When chalcopyrite CuBSe2 (+1.5% uniaxial strain along [110]) is calculated with r2SCAN meta-GGA, the ε(0) is 10. We ran B3LYP on monoclinic MgCd2STe2 (#8) and found that its calculated electronic band gap is 2.2 eV. When Zr2TaMo3 (P2/m) is calculated with MS-PBEl (remark: doubtful: it includes the strain energy of another functional's geometry), the ΔE_f is 0.1 eV per atom. We ran GGA-PBEsol on NbW3Mo2C3 (P3m1) and found that its atomic volume is 13 A^3/atom. When LaY2Cd (P4/mmm) is calculated with PET-MAD-S 1.6 (machine-learned potential), the G_VRH is 20.54 GPa, the VRH Young's modulus is 53.00 GPa, the elastic stiffness constant C11 is 62.78 GPa, the elastic stiffness constant C12 is 33.68 GPa, the elastic stiffness constant C13 is 33.86 GPa and the elastic stiffness constant C33 is 51.99 GPa. When rhombohedral FrRb2Ag3Sb2 (#166) is calculated with MS2, the ΔE_f is -0.3 eV per atom. We ran WC on tetragonal K2MgSiTe4 (#82) and found that its softest optical mode frequency at q = 0 (negative if unstable) is 32.58 cm-1. When orthorhombic SbNbO4 (#36) is calculated with PET-MAD-S 1.6+D3(BJ) (machine-learned potential), the atomic volume is 14 A^3/atom. When SbNbO4 (Pna21) is measured, the volume is 13.47 Å³/atom (diffraction). When tetragonal Y2NBi (#129) (-2% biaxial strain in the (110) plane) is calculated with r2SCAN meta-GGA, the calculated electronic band gap is 0.0 eV. When NO2 (P-1) (at 8 GPa) is calculated with HSE06+D3, the atomic volume is 10 A^3/atom. Experimentally, NO2 (P21/c) at ambient pressure has a volume of 13.54 Å³/atom (228 K, diffraction). When cubic HfPdAgGa (#216) is calculated with HISS, the calculated electronic band gap is 0.0 eV. We ran r2SCAN meta-GGA on orthorhombic In3BP4 (#25) (remark: doubtful) and found that its Tr(κ_L)/3 at 300 K is 10.53 W/mK and its isotropic average of the lattice thermal conductivity tensor at 300 K in the absence of isotopic disorder is 10.55 W/mK. We ran GGA-PBEsol on orthorhombic MgZr3N (#47) (at 8 GPa) (remark: without LO-TO splitting) and found that its top zone-centre optical mode is 619 cm-1. We ran r2SCAN meta-GGA on SrCr2C2 (I4/mmm) (-1% biaxial strain in the (001) plane) and found that its atomic volume is 14 A^3/atom. When BCT-zinc monoxide is calculated with PBEsol on HSE06 bands with spin–orbit coupling, the electron mobility averaged over all directions at 300 K is 369.9 cm²/(V s), the mobility of electrons within the basal plane at T = 300 K is 341.8 cm²/(V s), the electron mobility along the c axis at 300 K is 425.9 cm²/(V s), the electron mobility μ_e in the loading direction at T = 300 K is 425.9 cm²/(V s) and the mean electron mobility transverse to the applied stress at 300 K is 341.8 cm²/(V s). Experimentally, ZnO (P63mc) has an electron mobility of 205 cm²/(V s) (298 K, Hall mobility) and an electron mobility of 150 cm²/(V s) (in the basal plane). Experimentally, ZnO (hexagonal, P63mc) has an electron mobility of 96 cm²/(V s) (single crystal, 6.6e+17 carriers per cm³, along c, Hall mobility, hydrothermal, n-type). When rhombohedral MgCdZn3Se5 (#160) is calculated with GGA-PBEsol, the softest optical mode frequency at q = 0 (negative if unstable) is 28.00 cm-1.